Calculated properties

Tl2PbI4 (space group C2/m, monoclinic) / HSEsol / theoretical band gap: 2.6 eV
SrSn2Te3 (space group Immm, orthorhombic) / HSE06 / theoretical band gap: 1.0 eV
Mg2Cd2ZnS3Se2 (space group Cm, monoclinic) / vdW-DF3-opt1 / theoretical band gap: 1.4 eV
Ru2RhAl3 (space group P-3m1, trigonal), (10-10) surface plane, t_film = 18.2 Å / PBEsol / theoretical band gap: 0.0 eV
TiRhGe, slab cut parallel to the (11-20) plane, ~9 Å thick, indexed on the ordered crystal's axes, outermost Rh replaced by Cu / HSE06 / theoretical band gap: 0.0 eV
CrIr (space group P4/mmm), (101) surface, 8.6 Å film / vdW-DF3-opt1 / theoretical band gap: 0.0 eV
MnPd2Ga (space group I4/mmm, tetragonal), (100) surface plane, t_film = 4.0 Å / HSE06 / theoretical band gap: 0.0 eV
HfTi2VO8, slab cut parallel to the (001) plane, ~10 Å thick, indexed on the ordered crystal's axes, outermost O replaced by S / HISS / theoretical band gap: 0.0 eV
ZrTiO4 (space group P21, monoclinic), (001) surface plane, t_film = 10.2 Å / HSE06 / theoretical band gap: 3.6 eV [lab value: bulk ZrTiO4 (alloy, Pbcn): band gap 3.65 eV (diffuse reflectance at room temperature)]
RhPt2Ni2Al5, slab cut parallel to the (110) plane, ~8 Å thick, indexed on the ordered crystal's axes, outermost Pt replaced by Ir / r2SCAN / theoretical band gap: 0.0 eV
NbNO (space group I41md) / HSE06 / theoretical band gap: 2.1 eV [lab value: NbNO (P21/c): band gap 2.1 eV (film)]
Ba2Y2O5 (space group C2/m, monoclinic) / HSE12 / theoretical band gap: 4.8 eV
Hf3Ru2Pd (space group P4/mmm), (110) surface, 9.0 Å film / HSE06 / theoretical band gap: 0.0 eV
Mg3Be3NiO8 (space group C2/m, monoclinic) / r2SCAN / theoretical band gap: 1.9 eV
Hf3Mn2Ag (space group P4/mmm, tetragonal) / PBEsol / theoretical band gap: 0.0 eV
Zr3PtN (space group Cmcm) / PBEsol / theoretical band gap: 0.0 eV
Nb, slab cut parallel to the (111) plane, about 11 Å thick, with titanium in place of the outermost niobium / HSE06 / theoretical band gap: 0.0 eV
Cs2PbCl2At2 (space group I4/mmm), (100) surface, 8.5 Å film / HSE06 / theoretical band gap: 3.0 eV
Fe3Al2B2 (space group Cmmm, orthorhombic), (100) surface plane, t_film = 4.3 Å / HSE12 / theoretical band gap: 0.0 eV
ZrAu2Ga, slab cut parallel to the (110) plane, about 9 Å thick, with copper in place of the outermost gold / PBEsol / theoretical band gap: 0.0 eV
Y5AuTe4, slab cut parallel to the (001) plane, ~9 Å thick, indexed on the ordered crystal's axes, outermost Y replaced by Sc / HSE06 / theoretical band gap: 0.0 eV
Ta2Pd (space group Fmmm, orthorhombic), (100) surface plane, t_film = 12.7 Å / HSE12 / theoretical band gap: 0.0 eV
LaPd2GaGe (space group P4/nmm, tetragonal), (100) surface plane, t_film = 4.3 Å / HSE06 / theoretical band gap: 0.0 eV
CsRb3Ag2PAs (space group Pm, monoclinic) / HLE16 / theoretical band gap: 1.9 eV
Ba5Ta3NbO15 (space group P3m1, trigonal) / PBEsol / theoretical band gap: 3.1 eV
TiNi3Zn2 (space group P-3m1, trigonal), (10-10) surface plane, t_film = 3.5 Å / LDA / theoretical band gap: 0.0 eV
MgZn3Se2TeS (space group Cm, monoclinic) / rev-vdW-DF2 / theoretical band gap: 1.2 eV
Y2Fe2CSi2 (space group C2/m, monoclinic) / HSE06 / theoretical band gap: 0.0 eV [lab value: band gap 0 eV (a metal, no gap)]
Ta2MoS5Se (space group Cm, monoclinic), 2D sheet, 2-layer / MS1 / theoretical band gap: 0.0 eV
MgZrN2, slab cut parallel to the (001) plane, film thickness ca. 11 Å, Miller–Bravais indices {11-20} in the underlying hexagonal lattice / HSEsol / theoretical band gap: 2.5 eV
SrMgGe (space group Pnma, orthorhombic), (100) surface plane, t_film = 11.6 Å / HISS / theoretical band gap: 0.0 eV
AuAgSb (space group F-43m, cubic), (110) surface plane, t_film = 18.2 Å / optB88-vdW / theoretical band gap: 0.0 eV